First-principles data

* CsYCd8 in C2/m: PET-OMat-S (machine-learned potential) bulk elastic modulus 17 GPa
* trigonal PtCuAl in P3m1: GGA-PBE average volume per atom 14.4 Å³/atom
* rhombohedral Hf8O13 in R-3: GGA-PBE (remark: doubtful) orientationally averaged effective hole mass (harmonic average) 0.710 m₀
* trigonal ordered W0.5Mo0.5SSe in P3m1: HSE06 calculated smallest valence-to-conduction band gap at the same k-point 1.958 eV [experiment: W0.5Mo0.5SSe (alloy, P63/mmc): optical gap 1.74 eV (nanostructure, UV-Vis absorbance)]
* tetragonal Rb2CaZnF6 in P4/mmm: GGA-PBEsol unit cell dimension a 4.325 Å, lattice constant c 8.426 Å, density 4.112 g/cm^3, average nearest-neighbor distance 2.252 Å
* tetragonal LiPb in P4/mmm: PET-MAD-S 1.6 (machine-learned potential) average volume per atom 22.3 Å³/atom [experiment: LiPb (R-3m): volume 22.21 Å³/atom (diffraction)]
* alpha-GeS: r2SCAN+rVV10 orientationally averaged effective hole mass (harmonic average) 1.023 m₀, largest normal-mode wavenumber at the simulation cell's Brillouin-zone center 338.6 cm⁻¹ [experiment: hole mass 2.44 m_e (orthorhombic layered, along c, 77 K, ARPES)]
* layered hexagonal AlN in P63/mmc: GW (G0W0@LDA) calculated E_gap 4.98 eV [experiment: AlN (phase not stated): band gap 6.2 eV (298 K, second group's measurement, ±0.1 eV, optical absorption)]